Calculated properties

Formula & Symmetry & System & Theory & Remark & Result & observed \\
\hline
Ni8TiGeSi6 & R3 & - & PBEsol & - & average volume per atom 11.6 Å3/atom & - \\
γ-ZrH & P4$_2$/mmc & (1 0 1) facet, 8.2 Å film & PBEsol & - & work function 3.96 eV & - \\
MnFe6 & C2/m & (100) surface, 13.1 Å film & PET-OMat-S (machine-learned potential) & - & surface formation energy 2.79 J m⁻² & - \\
InTe & - & $\mathrm{Hg_{In}}$ in a sheet, 1 in 18 & HSEsol & doubtful & IP 5.52 eV & - \\
Ga$_2$AlAs$_3$ & P3m1 & $\mathrm{V_{As}}^{×}$ (next to 1 Al and 3 Ga), 24-atom cell, from the pure elements & PBE & - & formation energy E$_f$ 2.98 eV & - \\
Cu$_3$TaSe$_2$S$_2$ & Cmm2 & - & PBE & - & density 5.481 g/cc; mean nearest-neighbour distance 2.368 angstrom; cell parameter a 7.844 angstrom; b 8.128 angstrom; cell length c 5.642 angstrom; average nearest-neighbor distance around S (CN = 4) 2.348 angstrom & - \\
AuCuSn$_2$ & P3m1 & $\mathrm{Ag_{Cu}}$ (site 3 of 3), 1 in 9 & AM05 & - & electronic density of states near the Fermi level (within about 0.4 eV) 0.326 states/eV per atom & - \\
SnSi$_3$O$_8$ & Immm & $\mathrm{Ga_{Si}}$ (6-fold site), 8.33% Ga & r²SCAN & - & computed largest spacing between adjacent energy levels near the Fermi level 4.409 eV; computed ε(lowest unoccupied) − ε(highest occupied) 0.000 eV & - \\
WMoSi4 & - & (010) film, about 8 Å thick ({001} on the underlying tetragonal axes), with Al for the outermost Si & PBE & - & mean nearest-neighbour distance 2.602 angstrom; thickness d from the bottommost to the topmost atom 6.622 angstrom; substituent–host nearest-neighbor distance in the film 2.634 angstrom & - \\
Cu$_2$SnMoS$_6$ & R3 & $\mathrm{Mo_{Cu}}^{×}$ (6-fold site), 30-atom cell & PBE & - & average outward relaxation of the first-neighbor shell around the defect -0.073 angstrom; maximum atomic displacement in the host lattice 0.242 angstrom & - \\
CoPdSi$_2$ & P2$_1$ & - & PET-OMat-S (machine-learned potential) & - & average volume per atom 12.6 Å3/atom & - \\
CdZnSe$_2$ & Pmc2$_1$ & (0 1 0) facet, 21.6 Å film & r²SCAN & - & computed minimum direct band gap 1.586 eV & bulk CdZnSe2 (alloy, F-43m): band gap = 2.1 eV (experimental value quoted from Adachi's 2009 compilation) \\
TiSe & Pnma & (1 0 0) facet, 12.8 Å film & PBE & - & work function 4.70 eV & - \\
gamma-MoC & P$\bar{6}$m2 & (11$\bar{2}$0) facet, 10.2 Å film & rSCAN & - & work function 4.32 eV & MoC (phase not stated): work function = 3.8 eV \\
tetragonal WSi2 & I4/mmm & neutral B interstitial, 27-atom cell, from the pure elements & LDA & doubtful: it includes the strain energy of another functional's geometry & formation energy E$_f$ 3.22 eV & - \\
CdMg2ZnSe4 & P-42m & - & WC & - & v$_t$ (polycrystal) 1.940 km/s; θ$_D$^el 218.6 K & - \\